## Ba1 Cu1 La1 S3 [Pnma]
r2SCAN's bands fitted to HSE06's (with spin-orbit coupling) results
band gap of the bands used, in HSE06 with spin-orbit coupling: 1.92 eV

## InNbO4 [P2/c]
DFT-HSE06 results
least vertical distance from the electrons' band to the next, near its edge, in HSE06, up to 5 eV: 0.10 eV

## wurtzite indium monophosphide [P63mc]
DFT-r2SCAN results
volume: 25.8 Å³/atom
measured: InP (F-43m): volume = 25.27 Å³/atom (diffraction)

## Cu2 Se1 Si1 Te2(010) [Cmc21]
DFT-r2SCAN results
surface energy: 0.28 J/m2

## Cu2Ga2TeS3 [C2], temperature: 900, bands: hse06, doping: 19
Boltzmann transport at a constant relaxation time (r2SCAN's bands fitted to HSE06's, with spin-orbit coupling) results
Seebeck coefficient with 10¹⁹ electrons per cm³ at 900 K from the bands alone: -236 μV/K
conductivity mass with 10¹⁹ electrons per cm³ at 900 K: 0.24 mₑ
complexity factor with 10¹⁹ electrons per cm³ at 900 K: 0.8
peak power factor with electrons at 900 K for 10 fs: 8.5 μW/(cm K²)
peak power factor with electrons at 900 K for 10 fs along the best axis: 8.9 μW/(cm K²)
ratio of the best axis's peak power factor with electrons at 900 K to the worst axis's at that doping: 1.1

## strontium metaborate [Pbcn]
r2SCAN's bands fitted to HSE06's (with spin-orbit coupling) results
band gap of the bands used, in HSE06 with spin-orbit coupling: 6.83 eV

## Gd2MgO4 [Pnma]
r2SCAN, with HSE06's ε∞ results
static dielectric constant: 17.4

## Cu1 Hf1 Rb1 Se3 [Cmcm]
DFT-r2SCAN results
bulk modulus: 38 GPa

## Pt3 Rh13 [Amm2]
DFT-PBEsol results
shear modulus: 160 GPa
Young's modulus: 407 GPa

## Ca1 Ge1 O5 Zr1 [P-1]
DFT-HSE06 results
formation energy: -2.84 eV/atom

## shandite Rh3Tl2S2(0001)
r2SCAN+rVV10 results
surface energy: 0.78 J/m2

## Mo4 N3(110) [Imm2]
DFT-r2SCAN results
surface energy: 2.53 J/m2

## F5 Sr2 [Ibam]
DFT-r2SCAN results
remark: the magnetic order is undecided
net magnetic moment: 0.14 μB/atom

## Sr7Sn(BO3)6 [R-3]
DFT-r2SCAN results
bulk modulus: 69 GPa

## Ca3Ag2Ga9 [Immm]
Meep, on r2SCAN results
contrast of the mask's dense lines: 93.2 %
mask's difference in best focus between two pitches: 14.8 nm

## Ba2 Ga3 Sn1 [Fmmm]
DFT-r2SCAN results
net magnetic moment: 0.00 μB/atom

## Ca2 In1 O6 Ru1(31-1) [C2/m]
DFT-r2SCAN results
surface energy: 1.24 J/m2

## Ca3 Mn1 O4 [C2/m]
r2SCAN+U results
net magnetic moment: 0.00 μB/atom

## Pd5Al6 [P-3m1], (11-20) surface
DFT-r2SCAN results
work function: 4.77 eV

## fcc aluminium
DFT-r2SCAN results
London penetration depth without defects in r2SCAN, with any correction for spin-orbit coupling: 19 nm
coherence length without defects in r2SCAN, with any correction for spin-orbit coupling: 4927 nm
product of λ and the phonons' mean square energy in r2SCAN, with any correction for spin-orbit coupling: 360 meV²
logarithmic mean energy of the phonons that couple in r2SCAN, with any correction for spin-orbit coupling: 27.0 meV

## CsCl-type LiMg
DFT-r2SCAN results
volume: 20.1 Å³/atom

## thortveitite-type cadmium diarsenate
r2SCANh results
computed band gap: 3.51 eV

## Ta5 W2 [I4/mmm]
DFT-r2SCAN results
mean ε2 of the transitions between bands from 800 to 2500 nm: 19.6
mean absorption of a small sphere in water from 700 to 1350 nm: 6.1 μm² per μm³
mean absorption of a small sphere in water from 400 to 700 nm: 13.5 μm² per μm³

## Ca1 Cd1 Se2 [P-4m2]
r2SCAN+rVV10 results
net magnetic moment: 0.00 μB/atom

## BaPd2S4 [P21/m]
DFT-r2SCAN results
volume: 23.4 Å³/atom

## NiV2O4(SO3)2 [P-1], gap: own, wavelength: 564, thickness: 200
r2SCAN+U with independent particles and r2SCAN+U's gap, where absorption reaches 1 per μm results
remark: by direct transitions alone, 0.10 eV above the indirect gap
photon energy at which absorption reaches 1 per μm: 1.92 eV

## Cd3 S4 Zn1 [I-42m]
r2SCAN+rVV10 results
density: 4.70 g/cm³
energy above competing phases: 8 meV/atom
cohesive energy: 3.07 eV/atom

## Nb4 Si1 Zn1 [P4/mcc]
DFT-r2SCAN results
shear modulus: 107 GPa
Young's modulus: 269 GPa

## Tb2Co2Tl [Cmmm]
r2SCAN+DMFT at 600 K with a fixed double counting, paramagnetic, from the conductivity under 0.5 eV results
plasma energy of the conductivity under 0.5 eV by DMFT: 4.29 eV

## GdV2O4 [I41/amd], (213) surface
DFT-r2SCAN results
surface energy: 1.51 J/m2

## Mn6FeRh [P4/mmm], (100) surface
DFT-r2SCAN results
surface energy: 2.02 J/m2

## Bi3 O7 W1 [C2]
r2SCAN+U results
volume: 14.8 Å³/atom